hexagonal PPtTh in P-6m2; r2SCAN, from the optical spectrum; plasma energy of the free electrons: 3.57 eV
monoclinic BiClI2 in C2/m; r2SCAN; hole mass in the heaviest direction: 6.22 mₑ; density-of-states mass of the holes: 4.69 mₑ; holes' distance to the next band at their edge: 0.25 eV; holes' least distance to the next band, among the states near their edge: 0.02 eV
trigonal CdMg7O18Ta4 in P3; HSE06; calculated least direct gap: 5.47 eV
trigonal KO8ScW2 in P-3m1; r2SCAN; electronic permittivity: 2.99; lowest optical vibration: 57 cm⁻¹; highest vibration at Γ, with the longitudinal shift: 1018 cm⁻¹; largest principal refractive index: 1.75; largest principal Born charge of Sc: 5.37 e
tetragonal TlInSe2 in I4/mcm; r2SCAN+rVV10; density-of-states mass of the electrons: 0.426 mₑ; electron mass in the lightest direction: 0.406 mₑ; electron mass in the heaviest direction: 0.45 mₑ; electrons' distance to the next band at their edge: 1.70 eV; density-of-states mass of the holes: 0.587 mₑ; hole mass in the lightest direction: 0.358 mₑ
fluorite-type CoSi2; PBEsol; logarithmic mean energy of the phonons that couple: 26.3 meV; London penetration depth without defects: 36 nm; coherence length without defects: 2398 nm; product of λ and the phonons' mean square energy: 407 meV²
lakargiite (CaO3Zr); HSE06; volume: 13 Å³ per atom [lab value: volume = 12.87 Å³/atom (diffraction)]
LiC8 in R3m; r2SCAN+rVV10; net moment: 0.0 μB per atom
orthorhombic Cl2Si in Pnma; HSE06; calculated least direct gap: 2.93 eV
TlZn(CN)3 in R-3c; r2SCAN; electronic permittivity: 2.58; lowest optical vibration at Γ: -45 cm⁻¹; highest vibration at Γ, with the longitudinal shift: 2221 cm⁻¹
CsSbO2 in Pbcm; r2SCAN; density: 4.75 g/cm³; energy above competing phases: 14 meV/atom; cohesive energy: 3.85 eV/atom
tetragonal F3IPb2 in P4/nmm; r2SCAN+rVV10; net moment: 0.0 μB per atom
trigonal HgN5Si2Ti2 in P3m1; r2SCAN+rVV10; width of the hyperbolic range of photon energy: 1.17 eV; chroma C*: 26; lightness L*: 66; redness a*: 3; yellowness b*: 26; least plasma energy over polarisations: 0.15 eV
Cd(NH3)I in R-3m; HSE06+D3; calculated least direct gap: 2.48 eV; density: 4.32 g/cm³
tetragonal AsFeNTh in P4/nmm; r2SCAN; density: 8.63 g/cm³; energy above competing phases: -95 meV/atom; cohesive energy: 5.82 eV/atom
orthorhombic K2PbZn in Cmcm, carriers: electrons; full matrix elements in PBEsol, on HSE06's bands; electron mobility from full matrix elements: 95 cm²/(V s)
cubic Br3CsMg in Pm-3m; r2SCAN; net moment: 0.0 μB per atom
tetragonal BiCd6Sr in P4/mmm; PBE; volume: 26 Å³ per atom
tetragonal Hf4PdRu in P4/mmm; PBEsol with the coupling to phonons; Sommerfeld coefficient γ: 15.81 mJ/(mol K²)
tetragonal BeTe in P4/nmm, temperature: 300, bands: hse06, carriers: holes, doping: 19; strained cells' levels (r2SCAN, without spin-orbit coupling); holes' deformation potential: 4.0 eV
NiTeO4 in P21/c; r2SCAN+rVV10; volume: 11 Å³ per atom
tetragonal Li3NaO4Si in I4_1/a; r2SCAN (remark: without LO-TO splitting); top optical phonon: 993 cm⁻¹
rhombohedral KTe2Y in R-3m; r2SCAN; density-of-states mass of the holes: 1.115 mₑ; holes' distance to the next band at their edge: 0.00 eV; complexity factor of the electrons: 4.6
rhombohedral NaS2Sc in R-3m; HSE06; net moment: 0.0 μB per atom
LiCaCl3 in R3c; HSE06; calculated least direct gap: 7.27 eV
orthorhombic BiK in Pmma; r2SCAN, from the optical spectrum; plasma energy of the free electrons: 3.04 eV
rhombohedral C2HfLu in R-3m; r2SCAN; volume: 13 Å³ per atom
BaMg2In2 in I4/mmm; r2SCAN; volume: 30 Å³ per atom
trigonal AlLiMo2O8 in P-3m1; r2SCAN; density: 3.88 g/cm³; energy above competing phases: 40 meV/atom; cohesive energy: 5.65 eV/atom [lab value: AlLiMo2O8 (P-1): density = 3.81 g/cm³ (single crystal, X-ray density, X-ray diffraction)]
tetragonal Al2NaTe4Tl in I422; r2SCAN+rVV10; density: 5.51 g/cm³; energy above competing phases: 1 meV/atom; cohesive energy: 3.30 eV/atom
rhombohedral KS4Sn2 in R-3m; r2SCAN+rVV10; volume: 27 Å³ per atom
Cs2SnBiAs in C2/m; DD-r2SCANH with spin-orbit coupling; calculated band gap: 1.4 eV